Simulation summary

compound  symmetry  system  observed  theory  remark  atomic volume [Å3/atom]
Ag  -  -  volume = 17.06 Å³/atom (diffraction)  PBE  -  17.8
CoNiSi₂  Pmn2₁  -  -  LDA  -  11.4
ScIn2AlO6  Cm  -  -  MACE-MPA-0 (machine-learned potential)  doubtful: it relaxed to a cell whose proportions differ from the given one's by over 8%  13.0
tetragonal CsO₂  -  under 1.5 GPa pressure  CsO2 (I4/mmm) at ambient pressure: volume = 24.55 Å³/atom (diffraction)  PBE  -  22.7
Sr3Ti2HfO9  P4/mmm  +2.25% biaxial strain in the (001) plane  -  PBE  -  13.4
SnWO₅  Pmn2₁  -  -  PBEsol  -  14.1
TiO₂  P3₂21  -  TiO2 (P42/mnm): volume = 10.39 Å³/atom (300 K, diffraction)  GFN1-xTB (tight binding)  -  17.0
Ni₃Fe  R3̄m  +2% biaxial strain parallel to (0001)  unstrained Ni3Fe (Pm-3m): volume = 11.14 Å³/atom (diffraction)  SevenNet-0 (machine-learned potential)  -  11.2